Compound, Symmetry, System, Functional, Remark, Result, experiment
MgSiN2, R3m, +1.5% biaxial strain in the (0001) plane, GGA-PBE, without LO-TO splitting, highest-frequency Γ mode without LO–TO splitting 1015 cm^-1, "unstrained MgSiN2 (wurtzite-derived orthorhombic, Pna21): highest zone-centre phonon 1026 cm⁻¹ (powder, Raman)"
ScInGa2O6, R3, -1.5% biaxial strain in the (0001) plane, r²SCAN, -, a-axis lattice constant 5.147 Å; unit-cell edge length c 13.99 Å; D_calc 6.133 g/cc; mean nearest-neighbour (NN) spacing 1.960 Å; minimum first-shell distance around In 2.097 Å; longest center-to-vertex distance in the In coordination polyhedron 2.241 Å, -
Nb2WCN2, P-6m2, -, GGA-PBEsol, -, D_calc 10.67 g/cc; mean nearest-neighbour (NN) spacing 2.183 Å; a-axis lattice constant 2.930 Å; unit-cell edge length c 8.573 Å; mean distance d_avg of the 6 nearest atoms from the W site 2.156 Å, -
Sn2Fe3Mn3, P-6m2, +1% (0001) biaxial strain, GGA-PBEsol, -, V/N 13.4 Å3/atom, -
chalcopyrite InCuSe2, I-42d, pressurized to 2 GPa, LDA, -, calculated VBM–CBM gap 0.00 eV, "InCuSe2 (chalcopyrite, I-42d) at ambient pressure: band gap 0.99 eV"
PbSeO3, -, sheet, GGA-PBEsol, -, hole effective mass (harmonic mean over directions) 2.248 mₑ, -
InYSi2O7, C2, uniaxial [001] strain of -2%, GGA-PBE, -, longest center-to-vertex distance in the In coordination polyhedron 2.217 Å; mean lateral strain ε_lat 0.673 %, -
Y2V2Rh3Al7, Cmcm, -, GGA-PBE, -, formation enthalpy -0.63 eV atom⁻¹, -
luzonite-type In0.25Ga0.75P, -, -, GGA-PBEsol, -, V/N 21.3 Å3/atom, -
ordered Mg0.5Cd0.5S, R3m, +1% (0001) biaxial strain, GGA-PBEsol, -, calculated VBM–CBM gap 1.82 eV, -
TiSi3O8, C2/m, -, GGA-PBE, -, hole effective mass (harmonic mean over directions) 1.528 mₑ, -
Al2ZnP2I2, R3m, pressurized to 2 GPa, rVV10, -, relative change in volume ΔV/V0 -5.968 %, -
Al2Ga3InP6, P-4m2, -, GGA-PBEsol, -, calculated minimum direct band gap 1.327 eV, -
TiNb3Ta2C6, Pm, uniaxial [010] strain of -3.6%, PET-OMat-S (machine-learned potential), -, V/N 11.0 Å3/atom, -
ordered ZnS0.5Se0.5, P3m1, -1% (0001) biaxial strain, Stillinger-Weber (force field), -, V/N 21.2 Å3/atom, -
Cu3AsS3, R3c, -, GGA-PBEsol, -, calculated VBM–CBM gap 0.86 eV, Cu3AsS3 (phase not stated): band gap 1.0 eV
AgRbF3, Pm-3m, -, r²SCAN, -, formation enthalpy -2.07 eV atom⁻¹, -
TlCuO2, R-3m, -, GGA-PBE, doubtful, DOS near EF (about ±0.2 eV) 0.335 states/eV per atom, -
ordered Mg0.5Cd0.5Te, P3m1, -, GGA-PBEsol, -, formation enthalpy -0.60 eV atom⁻¹, -
InGaS3, Cm, on the lattice of InGaSe3, LDA, doubtful: the gap is so narrow that the bands may be inverted, hole effective mass (harmonic mean over directions) 1.454 mₑ, -
Cu3Au-type Pt3Sc, -, -, GGA-PBEsol, -, V/N 15.4 Å3/atom, volume 15.50 Å³/atom (diffraction)
sphalerite ZnSe, -, "(001) in-plane biaxial strain of +3%, no out-of-plane cell relaxation", GGA-PBE, -, strain energy 18.22 meV atom⁻¹; mean in-plane stress (negative in compression) 3.338 GPa, -
MnPd2Sb, P4/mmm, spins ferromagnetic, GGA-PBE, -, bulk modulus B 116 GPa, -
α-CrCsCl3, P63/mmc, non-spin-polarized, r²SCAN, doubtful: it includes the strain energy of another functional's geometry, ΔE vs. ferromagnetic start 2103 meV per Cr atom, -